First-principles data

nickel oxide (Fm-3m), Br_{O} defect, 1 in 16 by DFT (r2SCAN) (remark: not the ground state) => calculated largest energy gap near the Fermi level 0.346 eV, calculated occupied-unoccupied gap 0.000 eV [lab value: undoped NiO (NaCl type, Fm-3m): band gap 4.0 eV (approximate experimental value)]
Cs2GeClBr5 (I4mm), Sn_{Ge} defect, 1 in 4 by hybrid DFT (HSE06) => calculated largest energy gap near the Fermi level 2.348 eV, calculated occupied-unoccupied gap 2.185 eV
CdZn5O6 (Cm), neutral Va_{Zn} defect (site 2 of 5), 24-atom cell by hybrid DFT (HSE06) => calculated largest energy gap near the Fermi level 1.306 eV, calculated occupied-unoccupied gap 0.092 eV, M_tot per cell 2 μ_B, maximum site-projected spin moment 0.499 μ_B
SbGaS2Te (Cc), I_{Te} defect, 1 in 6 by DFT (PBEsol) => calculated largest energy gap near the Fermi level 0.486 eV, calculated occupied-unoccupied gap 0.247 eV
wurtzite GaP (P63mc) by revPBE0 => calculated largest energy gap near the Fermi level 2.942 eV, calculated occupied-unoccupied gap 2.942 eV [lab value: GaP (wurtzite, P63mc): band gap 2.13 eV (nanostructure, 4 K)]
InAlB2N4 (Pmm2), neutral Va_{N} defect (next to 1 Al, 2 B and 1 In), 32-atom cell by hybrid DFT (HSE06) => calculated largest energy gap near the Fermi level 1.949 eV, calculated occupied-unoccupied gap 0.000 eV
Zn3GeTe2F6 (C2) by hybrid DFT (HSE06) => calculated largest energy gap near the Fermi level 2.869 eV, calculated occupied-unoccupied gap 2.869 eV
Lu2AlNbO7 (Cm) by r2SCAN+D3(BJ) => calculated largest energy gap near the Fermi level 4.537 eV, calculated occupied-unoccupied gap 4.537 eV
Mg2AgAlTe4 (I-42m), S substituting for Te, 1 in 20 by TM => calculated largest energy gap near the Fermi level 1.954 eV, calculated occupied-unoccupied gap 1.954 eV
BiInSb6Te12 (P1), neutral Te vacancy (site 1 of 12), 40-atom cell by HSE06+D3(BJ) => calculated largest energy gap near the Fermi level 0.401 eV, calculated occupied-unoccupied gap 0.401 eV
K2ZnPo2 (Ibam) by LC-ωPBE => calculated largest energy gap near the Fermi level 6.020 eV, calculated occupied-unoccupied gap 6.020 eV
K2TaNbO6 (Cm) by DD-PBE0 => calculated largest energy gap near the Fermi level 3.897 eV, calculated occupied-unoccupied gap 3.897 eV [lab value: KTa0.5Nb0.5O3 (alloy): band gap 3.6 eV]